DFT results

Crystal & Space group & System & Functional & Remark & Result & experiment \\
\hline
Pb2GeSi2 & R-3m & - & DFT (PBEsol) & - & average DOS within approximately ±0.2 eV of the Fermi level 0.328 states/eV per atom & - \\
ordered Hf0.5Zr0.5SnS4 & C2/m & - & optB86b-vdW & - & average DOS within approximately ±0.4 eV of the Fermi level 0.166 states/eV per atom & - \\
Ba3As2P4N8O6 & P-1 & ε_[001] = +1.2%, uniaxial & HSE06 hybrid DFT & - & calculated bandgap energy 5.31 eV & - \\
NiAs-type TiS & - & under biaxial strain of -2.4% in the (10-10) plane & MACE-MPA-0 (machine-learned potential) & - & V/N 14.5 Å3/atom & unstrained TiS (P63/mmc): volume = 15.18 Å³/atom (diffraction) \\
CuGa3P2Te2 & P-4m2 & - & SCAN+rVV10 & - & calculated Eg^dir 0.477 eV & - \\
ScIrGa5 & P4/mmm & - & HISS & - & average DOS within approximately ±0.2 eV of the Fermi level 0.226 states/eV per atom & - \\
MgZn2F6 & P-31m & under 4 GPa pressure & DFT (PBEsol) & - & static dielectric constant κ 7.0 & - \\
Au2GeS3 & Cmc21 & - & DFT-LDA & - & calculated Eg^dir 1.317 eV & - \\
PdPtH6 & R-3 & under biaxial strain of -0.8% in the (10-10) plane & HSE06 hybrid DFT & without LO-TO splitting & top zone-centre optical mode 2111 cm-1 & - \\
BaCaAuSb & F-43m & - & TM & - & orientationally averaged effective hole mass (harmonic average) 0.234 m_e & - \\
Mg2AgInSe4 & I-42m & - & LAK & - & V/N 28.1 Å3/atom & - \\
YAgOS & R-3m & - & GAM & - & enthalpy of formation -1.64 eV per atom & - \\
CsCl-type FeSi & - & under biaxial strain of +2% in the (111) plane & HSE06 hybrid DFT & - & calculated bandgap energy 0.00 eV & unstrained FeSi (B20 cubic chiral, P213): band gap = 0.06 eV (single crystal, electrical resistivity) \\
WTlOI4 & C2/m & - & r2SCAN+rVV10 & - & mass density 7.013 g/cc; avg. NN distance rNN 2.601 Å; lattice constant a 14.29 Å; lattice constant b 3.817 Å; c-axis length 8.299 Å; lattice parameter β (conventional cell) 107.5 degrees & - \\
Cs2CoS2F & P-3m1 & ε_[0001] = +0.75%, uniaxial & HSE06 hybrid DFT & - & calculated Eg^dir 2.235 eV; E_strained − E_unstrained 0.362 meV/atom; uniaxial stress (tension positive) 0.701 GPa & - \\
LaRhGe3 & I4mm & using the LaCoGe3 cell parameters & r2SCAN meta-GGA & - & average DOS within approximately ±0.2 eV of the Fermi level 0.294 states/eV per atom & - \\
Mg2Sc2Co & I4/mmm & - & PBEsol+DMFT & - & maximum PM-phase persistent d-shell moment 0.495 Bohr magnetons; largest unscreened (instantaneous) d-shell local moment 1.479 Bohr magnetons; effective mass enhancement 1.469 & - \\
ZnZrF6 & R-3 & - & r2SCAN meta-GGA & - & V/N 14.8 Å3/atom & - \\
EuZn3In & I4mm & - & DFT (PBEsol) & without LO-TO splitting & top zone-centre optical mode 190 cm-1 & - \\
V2W2O11 & R-3m & - & MACE-MPA-0+D3(BJ) (machine-learned potential) & - & softest optical mode frequency at q = 0 (negative if unstable) -251.7 cm-1 & - \\
TiIr & Cmmm & under biaxial strain of +0.75% in the (001) plane & MS2 & - & average DOS within approximately ±0.2 eV of the Fermi level 0.648 states/eV per atom; Fermi-surface average of vF 3.580 10⁵ m/s & - \\
A15 Mo3Si & - & - & DFT (PBEsol) & - & average DOS within approximately ±0.2 eV of the Fermi level 0.490 states/eV per atom & - \\
Ge3S2Se & Immm & - & r2SCAN meta-GGA & without LO-TO splitting & top zone-centre optical mode 208 cm-1 & - \\
Nb2N & P42/mnm & - & PET-OMAD-S (machine-learned potential) & - & V/N 13.4 Å3/atom & - \\
ordered CdS0.2Te0.8 & I-4m2 & - & SCAN & doubtful: it includes the strain energy of another functional's geometry & enthalpy of formation -0.52 eV per atom & - \\
face-centered cubic Au & - & ε_[111] = -0.75%, uniaxial & PET-OMat-S (machine-learned potential) & - & V/N 17.9 Å3/atom & unstrained Au (Fm-3m): volume = 16.96 Å³/atom (diffraction) \\
CrCuSe4 & P2/m & using the CrAuSe4 cell parameters & DFT (PBEsol) & - & average DOS within approximately ±0.4 eV of the Fermi level 0.372 states/eV per atom; ω_max(Γ) of the simulation cell 257.4 cm-1; maximum local spin moment 2.652 Bohr magnetons & - \\
Ag2CdPbS2Se2 & Fmm2 & [100], [010] shear strain component = +2.4% & r2SCAN meta-GGA & without LO-TO splitting & top zone-centre optical mode 267 cm-1 & - \\
PdAl & R-3m & - & r2SCAN+rVV10 & - & V/N 14.1 Å3/atom & - \\
RuAsTe & P21/c & [100], [010] shear strain component = +5.4% & r2SCAN meta-GGA & - & E_strained − E_unstrained 18.90 meV/atom; shear component of the stress tensor 5.597 GPa & - \\
RbFeF6 & R-3m & - & SCAN & - & maximum local spin moment 2.394 Bohr magnetons & - \\
anatase TiO2 & I41/amd & +1.6% uniaxial strain along [001] & GFN1-xTB (tight binding) & - & softest optical mode frequency at q = 0 (negative if unstable) -99.86 cm-1 & - \\